First-principles data

Calculations on MnPd<sub>6</sub>Zn (space group P4/mmm, tetragonal) with MACE-MPA-0 (machine-learned potential) yield an arithmetic mean of the Voigt and Reuss shear moduli of 48.82 GPa, a VRH-averaged elastic modulus E of 131.0 GPa, a second-order elastic constant C<sub>11</sub> of 171.8 GPa, a second-order elastic constant C<sub>12</sub> of 121.6 GPa, a second-order elastic constant C<sub>13</sub> of 120.9 GPa and a second-order elastic constant C<sub>33</sub> of 170.2 GPa.
With PBEsol, we obtain for Al<sub>3</sub>Ni<sub>2</sub>Ru<sub>4</sub>Ti<sub>3</sub> (space group P-3m1, trigonal) (P-3m1 chemical order, 67% hetero-pairs) a density of electronic states g(E) within roughly 0.4 eV on either side of the Fermi level of 0.484 states/eV per atom.
Calculations on WCo2Rh (space group I4/mmm) (at 5 GPa) with LDA yield a density of electronic states g(E) within roughly 0.4 eV on either side of the Fermi level of 1.577 states/eV per atom and a largest local spin magnetic moment μ<sub>spin</sub> of 0.147 Bohr magnetons.
With MACE-MPA-0 (machine-learned potential), we obtain for TiNi4Al3 (space group I4/mmm) an arithmetic mean of the Voigt and Reuss shear moduli of 57.81 GPa, a VRH-averaged elastic modulus E of 155.3 GPa, a second-order elastic constant C<sub>11</sub> of 275.5 GPa, a second-order elastic constant C<sub>12</sub> of 71.94 GPa, a second-order elastic constant C<sub>13</sub> of 149.3 GPa and a second-order elastic constant C<sub>33</sub> of 196.7 GPa.
Calculations on CuTa (space group Cmme, orthorhombic) (cell parameters taken from TaAu) with OFR2 yield a density of electronic states g(E) within roughly 0.2 eV on either side of the Fermi level of 0.835 states/eV per atom and a Fermi velocity averaged over the Fermi surface of 4.163 10⁵ m/s.
Calculations on CrPt<sub>3</sub>Si<sub>4</sub>Y<sub>2</sub> (space group P-4m2, tetragonal) with PBEsol yield a density of electronic states g(E) within roughly 0.2 eV on either side of the Fermi level of 0.379 states/eV per atom, a spin polarization near E<sub>F</sub> of 1.04 %, an arithmetic mean of the Voigt and Reuss shear moduli of 63.18 GPa, a VRH-averaged elastic modulus E of 167.6 GPa, a second-order elastic constant C<sub>11</sub> of 238.9 GPa and a second-order elastic constant C<sub>12</sub> of 105.2 GPa.
With PBEsol, we obtain for CuTa2O6 (space group P42/mnm) (-3% uniaxial strain along [110]) a magnetic moment per atom of 0.11 μB/atom.
Calculations on C<sub>22</sub>H<sub>8</sub>NiO<sub>6</sub>S<sub>12</sub> (space group P2<sub>1</sub>/c, monoclinic) (under an applied pressure of 1.5 GPa) with MACE-MPA-0+D3(BJ) (machine-learned potential) yield a lowest zone-centre optic mode frequency (negative when imaginary) of 10.86 cm^-1.
Calculations on Ag<sub>5</sub>Pd (space group Cmmm, orthorhombic) with SG4 yield a density of electronic states g(E) within roughly 0.2 eV on either side of the Fermi level of 0.270 states/eV per atom.
Calculations on Ru<sub>2</sub>TaZr (space group P4/mmm, tetragonal) (uniaxial [100] strain of +2.4%) with r²SCAN yield a cell volume per atom of 16.5 Å³/atom.
With vdW-DF-cx, we obtain for Ge<sub>3</sub>Ir<sub>2</sub>RhSc<sub>3</sub> (space group Amm2, orthorhombic) a calculated bandgap of 0.00 eV.
With PBEsol, we obtain for Ag<sub>4</sub>Mg<sub>5</sub>Tl (space group P4/mmm, tetragonal) a cell volume per atom of 18.9 Å³/atom.
With TM, we obtain for Co<sub>5</sub>Si<sub>6</sub> (space group Immm, orthorhombic) (remark: doubtful: it includes the strain energy of another functional's geometry) an E<sub>f</sub> of -0.57 eV/atom.
Calculations on CsNa2SbSe4 (space group I-42m) with SCAN+rVV10 yield an E<sub>f</sub> of -0.90 eV/atom.
With PBEsol, we obtain for Cd<sub>5</sub>SeTe<sub>4</sub> (space group I-4, tetragonal) an E<sub>f</sub> of -0.41 eV/atom.
With OFR2, we obtain for S<sub>6</sub>SnTaZr (space group Cm, monoclinic) a density of electronic states g(E) within roughly 0.2 eV on either side of the Fermi level of 0.261 states/eV per atom.
With PBEsol, we obtain for Co<sub>3</sub>Ir<sub>3</sub>Mo<sub>2</sub> (space group Pm, monoclinic) (uniaxial [100] strain of +0.5%) a cell volume per atom of 12.8 Å³/atom.
With MACE-MPA-0 (machine-learned potential), we obtain for Mo<sub>2</sub>V<sub>3</sub>Zr<sub>2</sub> (space group R-3m, rhombohedral) (remark: doubtful: it relaxed to a cell whose proportions differ from the given one's by over 8%) an arithmetic mean of the Voigt and Reuss shear moduli of 29.30 GPa, a VRH-averaged elastic modulus E of 82.79 GPa, a second-order elastic constant C<sub>11</sub> of 216.2 GPa, a second-order elastic constant C<sub>12</sub> of 160.7 GPa, a second-order elastic constant C<sub>13</sub> of 127.3 GPa and a second-order elastic constant C<sub>33</sub> of 180.5 GPa.
With TPSS, we obtain for Mn<sub>4</sub>MoTi (space group F-43m, cubic) (remark: doubtful: the average over energy may be far from the value at the Fermi level itself, and can even change the other way) a density of electronic states g(E) within roughly 0.2 eV on either side of the Fermi level of 1.555 states/eV per atom.
With r2SCAN+D3(BJ), we obtain for ZrSnPtS6 (space group P3m1) (+1% biaxial strain in the (0001) plane) a cell volume per atom of 21.6 Å³/atom.
With r²SCAN, we obtain for SnGa4S7 (space group Pc) a calculated bandgap of 2.70 eV. In experiments on SnGa4S7 (Pc), the band gap is 3.1 eV (monoclinic).
Calculations on MnRuIrGa (space group R3m) with PBEsol+DMFT yield a highest long-lived on-site d-electron moment in the paramagnetic (PM) phase of 3.223 Bohr magnetons and a largest instantaneous d-shell magnetic moment of 3.462 Bohr magnetons.
Calculations on MgMnCo2 (space group R-3m) with PBEsol (remark: doubtful) yield an E<sub>f</sub> of 0.18 eV/atom.
With PBEsol, we obtain for O<sub>3</sub>RuSr (space group Imma, orthorhombic) (+1% (010) biaxial strain) a cell volume per atom of 12.1 Å³/atom. Measurements on unstrained O3RuSr (Pnma) find a volume of 12.08 Å³/atom (diffraction).
Calculations on Cd3ZnSe4 (space group P-43m) (on the lattice of Cd3ZnS4) with PBEsol+D3 yield a directional harmonic mean hole mass ⟨1/m<sub>h</sub>*⟩⁻¹ of 0.191 mₑ.
Calculations on Co<sub>2</sub>NZr<sub>8</sub> (space group C2/m, monoclinic) (uniaxial [010] strain of -1.2%) with PBEsol (remark: doubtful: the average over energy may be far from the value at the Fermi level itself, and can even change the other way) yield a density of electronic states g(E) within roughly 0.4 eV on either side of the Fermi level of 0.925 states/eV per atom.
With SCAN+rVV10, we obtain for cubic GeTe (space group Fm-3m) (at 2 GPa) a cell volume per atom of 25.0 Å³/atom. Experimentally, GeTe (Fm-3m) at ambient pressure has a volume of 27.27 Å³/atom (diffraction).
Calculations on C<sub>4</sub>CuGaN<sub>4</sub> (space group P-43m, cubic) with r²SCAN yield a cell volume per atom of 19.7 Å³/atom.
Calculations on BaCuMg (space group P4/nmm, tetragonal) with PBEsol yield a cell volume per atom of 28.3 Å³/atom.
Calculations on Au<sub>2</sub>Ga<sub>2</sub>Sr (space group P4/nmm, tetragonal) with r²SCAN yield an E<sub>f</sub> of -0.65 eV/atom.
With LDA, we obtain for hexagonal BN (uniaxial [1-100] strain of -1.2%) (remark: doubtful) a directional harmonic mean hole mass ⟨1/m<sub>h</sub>*⟩⁻¹ of 0.935 mₑ.
Calculations on CoFe<sub>6</sub>Mn (space group Pmm2, orthorhombic) with PET-OMat-S (machine-learned potential) yield an E<sub>f</sub> of 0.01 eV/atom.